formula & symmetry & case & functional & remark & result & observed \\
\hline
chalcopyrite LiInTe2 & I-42d & +4.5% biaxial strain in the (001) plane & DFT (PBEsol) & - & volume 33.9 Å³/atom & - \\
TiCrN2 & Fd-3m & - & DFT-LDA & - & net moment 0.45 μB/atom & - \\
TaW & Imma & - & DFT (r2SCAN) & - & density of states within about 0.2 eV of the Fermi level 0.671 states/eV per atom; mean Fermi velocity 5.729 10⁵ m/s; shear modulus (Hill average) 89.50 GPa; Young's modulus (Hill average) 240.0 GPa; Poisson's ratio (Hill average) 0.341; longitudinal speed of sound in a polycrystal 4.550 km/s & - \\
CsPb₂Br₅ & I4/mcm & - & PBEsol+D3 & doubtful & mean electron mass 0.46 m_e & - \\
Zr3Ge3N8 & P-6 & - & PET-OMAD-S+D3(BJ) (machine-learned potential) & - & elastic constant C11 53.63 GPa; elastic constant C12 67.00 GPa; elastic constant C13 35.68 GPa; elastic constant C33 244.5 GPa; elastic constant C44 27.17 GPa & - \\
NaNbO₃ & R3m & - & DFT (PBEsol) & doubtful & calculated band gap 2.45 eV & NaNbO3 (Pbcm): band gap 3.4 eV (photoconductivity) \\
ScFe₃Mn₃Sn₆ & P6mm & (0001) in-plane biaxial strain of +1.5%, no out-of-plane cell relaxation & DFT (PBE) & - & mean distance to the nearest neighbour 2.761 Å; shortest distance from Sn to its first shell of neighbours 2.717 Å; longest distance from Sn to its first shell of neighbours 3.044 Å & - \\
KYHf₂O₆ & Amm2 & - & DFT (PBE) & - & hole mass (harmonic mean over directions) 1.652 m_e & - \\
CaYGaO₄ & I4mm & - & DFT-LDA & doubtful: it includes the strain energy of another functional's geometry & energy of formation -3.05 eV/atom & - \\
Li₄NbO₄ & I4/m & ε_[100] = +1.5%, uniaxial & DFT (PBEsol) & - & density of states within about 0.2 eV of the Fermi level 0.031 states/eV per atom & - \\
HfWTi₃C₅ & R3m & (0001) biaxial strain, ε = -0.5% & DFT (PBE) & - & volume 10.6 Å³/atom & - \\
TiWSi₄ & Cmmm & - & DFT (PBE) & doubtful: it includes the strain energy of another functional's geometry & energy of formation -0.38 eV/atom & - \\
CuPt-ordered In₂SbAs & - & - & DFT (PBEsol) & doubtful & density of states within about 0.2 eV of the Fermi level 0.035 states/eV per atom & - \\
Pb₂HfTiO₆ & I4mm & (100) biaxial strain, ε = +1% & PET-OMAD-S+D3(BJ) (machine-learned potential) & - & energy relative to the unstrained cell 1.860 meV/atom; mean in-plane stress, positive in tension 2.312 GPa & - \\
Sr2RuNbO6 & P4/mmm & +1% uniaxial strain along [001] & DFT (PBEsol) & - & lattice constant a 5.583 Å; lattice constant c 4.011 Å; density 6.180 g/cm³; mean distance to the nearest neighbour 2.134 Å; shortest distance from Ru to its first shell of neighbours 1.998 Å; longest distance from Ru to its first shell of neighbours 2.005 Å & - \\
Ag₂Ni₃Sn₂ & C2/m & - & revPBE & - & density of states within about 0.2 eV of the Fermi level 0.640 states/eV per atom & - \\
cinnabar CdTe & - & keeping the HgTe lattice & DFT (PBEsol) & - & elastic constant C44 19.77 GPa; Poisson's ratio (Hill average) 0.282; longitudinal speed of sound in a polycrystal 2.929 km/s; transverse speed of sound in a polycrystal 1.614 km/s; elastic Debye temperature 172.4 K & unstrained CdTe (zincblende, F-43m): Poisson's ratio 0.41, longitudinal speed of sound 3.4 km/s (300 K), transverse speed of sound 1.7 km/s (300 K), Debye temperature 160 K (calorimetric, low-temperature limit) \\
β-Si₃N₄ & - & under 4 GPa pressure & DFT (PBEsol) & - & change in volume -1.586 % & - \\
RuIr & R-3m & - & AM05 & doubtful: it includes the strain energy of another functional's geometry & energy relative to the P4/mmm structure 20.67 meV/atom & - \\
fluorite IrO2 & Fm-3m & - & DFT-LDA & - & volume 9.6 Å³/atom & IrO2 (P42/mnm): volume 10.68 Å³/atom (diffraction) \\
YSc₂N₃ & C2/m & +1.5% [010] uniaxial strain, lateral dimensions fixed & DFT-LDA & - & density of states within about 0.4 eV of the Fermi level 0.044 states/eV per atom; energy relative to the unstrained cell 3.157 meV/atom; uniaxial stress, positive in tension 5.839 GPa & - \\
ZnV₂O₆ & C2 & - & DFT (PBE) & - & mean electron mass 3.34 m_e & - \\
Pd₄GeSi₃ & R3 & - & SevenNet-0 (machine-learned potential) & - & lowest optical phonon at the zone centre (negative if imaginary) 56.52 cm⁻¹ & - \\
zinc-blende InP & F-43m & - & DFT-LDA & - & volume 24.7 Å³/atom & volume 25.41 Å³/atom (diffraction) \\